HSE06 gives ordered In0.2Ga0.8As0.8Sb0.2 [No. 8] a calculated E_g (direct) of 0.693 eV.
r2SCAN predicts that a neutral Ga_P center (site 3 of 6) in ordered In0.5Ga0.5P0.75As0.25 [No. 6] (32-atom cell) has an average outward displacement of the defect's nearest neighbors of 0.066 angstrom and a largest displacement magnitude among host-lattice atoms of 0.110 angstrom.
r2SCAN predicts that a (010)-oriented AlCuAg surface [No. 11] (8.8 Å film) has an E_vac − E_F of 4.6 eV.
In the lab, CdSe (P63mc) shows a volume of 28.05 Å³/atom (diffraction). r2SCAN gives cadmium(II) selenide (CdSe) [No. 136] a V/N of 30 Å³ per atom.